Computed values

Formula	Symmetry	Case	Method	Remark	Result	measured
Nb4AlC3 MAX phase	-	substitutional Fe impurity at the Al site (FeAl), with 16.7% iron	DFT (r2SCAN)	-	unit cell dimension a 3.141 Å; cell parameter along the c axis 24.27 Å; mean dopant–neighbour distance over the 12 closest atoms 3.010 Å; volume change per atom -0.150 %	-
BaSrCa2Sb2O	I4mm	(100) face, 4.8 Å slab	HISS	-	computed smallest direct gap 1.185 eV	-
V3W3Mo2	Immm	-	DFT-PBEsol	-	enthalpy of formation -0.1 eV atom⁻¹	-
LiTaRuSi	F-43m	(110) surface, 6.4 Å film	r2SCAN+SOC	-	vacuum work function 3.6 eV	-
WCrB	Immm	-	TASK	-	DOS within ~0.2 eV of EF 0.452 states/eV per atom	-
Ti2Ni5Pd	I4/mmm	-	EAM (force field)	-	cell volume per atom 13 Å^3/atom	-
MgAu14Al	P4/mmm	neutral Mg-on-Au antisite (site 4 of 5), 32-atom cell, from the pure elements	DFT (r2SCAN)	-	formation enthalpy -1.0 eV	-
Sr3Rh4Bi4	I-42m	substitutional Cu impurity at the Rh site (CuRh), 1 of 12 replaced	DFT (LDA)	doubtful: it includes the strain energy of another functional's geometry	substitution energy E_sub 0.4 eV	-
Ba5SrS3I6	Cm	-	HSE06+D3	doubtful	electron band mass 0.88 m_e	-
ZrAuIn	P6_3/mmc	(11-20) face, 4.8 Å slab	DFT (r2SCAN)	-	mean nearest-neighbour distance 2.774 Å; film thickness measured between the outermost atomic centers 3.128 Å; minimum interatomic distance 2.634 Å	-
Sc4ZrRh5	P4/mmm	-	MACE-MPA-0 (machine-learned potential)	-	enthalpy of formation -1.0 eV atom⁻¹	-
Ag3In	P6_3/mmc	(10-10) face, 10.2 Å slab	DFT-PBEsol	doubtful	DOS within ~0.2 eV of EF 0.311 states/eV per atom	-
PtCu4	I4/mmm	(110) face, 5.8 Å slab	DFT (r2SCAN)	-	DOS within ~0.2 eV of EF 0.416 states/eV per atom	-
full-Heusler Rh2NiSn	-	(110) face, 8.6 Å slab	optPBE-vdW	-	DOS within ~0.2 eV of EF 1.236 states/eV per atom; spin polarization near EF -57.60 %; max. atomic spin moment ms 0.691 Bohr magnetons	-
Ga8S8Te3Se	Pmm2	-	DFT-PBEsol	-	electron band mass 0.42 m_e	-
Yb4Rh7Sb6	Im-3m	substitutional Pb impurity at the Sb site (PbSb), 1 of 24 replaced	DFT (r2SCAN)	doubtful: two programs disagree under PBEsol	DOS within ~0.4 eV of EF 3.622 states/eV per atom	-
hafnium diselenide	-	substitutional Te impurity at the Se site (TeSe) in a sheet, 1 of 32 replaced	DFT (r2SCAN)	-	IP 5.9 eV	-
Zr2GaC	R3m	substitutional Ge impurity at the Ga site (GeGa), 1 of 7 replaced	DFT (r2SCAN)	-	DOS within ~0.4 eV of EF 0.358 states/eV per atom	-
wolframite-type scandium niobate	P2/c	-	DFT-PBEsol	-	computed largest Eg near the Fermi energy 3.544 eV; computed E_gap (HOMO-LUMO) 3.544 eV	band gap = 4.8 eV (monoclinic wolframite-type, powder, UV-vis diffuse reflectance)
Mg3RhCu2	P-3m1	-	DFT (r2SCAN)	-	DOS within ~0.4 eV of EF 0.393 states/eV per atom	-
ThNiSi	I4_1md	(110) face, 4.3 Å slab	DFT (r2SCAN)	-	IP 3.2 eV	-
Sr3SiCl2	Immm	(100) face, 12.2 Å slab	DFT (r2SCAN)	-	electron affinity χ 2.0 eV	-
InAlPSb	P3m1	substitutional Bi impurity at the Sb site (BiSb) (next to 1 Al and 3 In), 1 of 18 replaced	DFT (r2SCAN)	-	unit cell dimension a 4.249 Å; cell parameter along the c axis 14.06 Å; mean dopant–neighbour distance over the 4 closest atoms 2.764 Å; volume change per atom 0.205 %	-
BaTiAs2O8	P-3	-	DFT (r2SCAN)	-	unit cell dimension a 5.108 Å; cell parameter along the c axis 7.653 Å; crystal density 4.446 g cm⁻³; mean nearest-neighbour distance 1.818 Å	-
W3CoB3	Cmcm	neutral missing B atom (VB) (9-fold site), supercell size: 42 atoms	DFT (r2SCAN)	-	average outward movement of the atoms coordinating the defect site -0.019 Å; max. displacement of host atoms 0.035 Å	-
BaIr4In6	-	(001) surface slab, approximately 10 Å thick, indexed in the ordered unit cell, with Al on the outermost In sites	hybrid DFT (HSE06)	doubtful: this k-mesh is coarse for a metal	vacuum work function 3.8 eV	-
WRu2Zn	P4/mmm	-	DFT-PBEsol	-	ΘD (elastic) 366.8 K	-
β-NaFeO2-type magnesium silicon nitride	-	substitutional F impurity at the N site (FN) (site 2 of 2), 1 of 16 replaced	RS-DDH	-	computed largest Eg near the Fermi energy 4.610 eV; computed E_gap (HOMO-LUMO) 4.610 eV	undoped MgSiN2 (Pna21): band gap = 5.6 eV (X-ray emission and absorption)
beta-dysprosium dihydride	-	-	DFT (r2SCAN)	-	DOS within ~0.2 eV of EF 2.678 states/eV per atom; average Fermi velocity 0.672 10⁵ m/s; spin polarization near EF -92.07 %; max. atomic spin moment ms 4.580 Bohr magnetons	-
CoTi2Se4	C2/m	(110) face, 10.0 Å slab	PBEsol+DMFT	-	computed VBM–CBM gap 0.0 eV	-
Ta3Zn2N	P4132	(001) surface, 6.9 Å film	DFT (r2SCAN)	-	vacuum work function 4.0 eV	-
LaBrI2	P2_1/m	-	r2SCAN+SOC	doubtful: it includes the strain energy of another functional's geometry	enthalpy of formation -2.1 eV atom⁻¹	-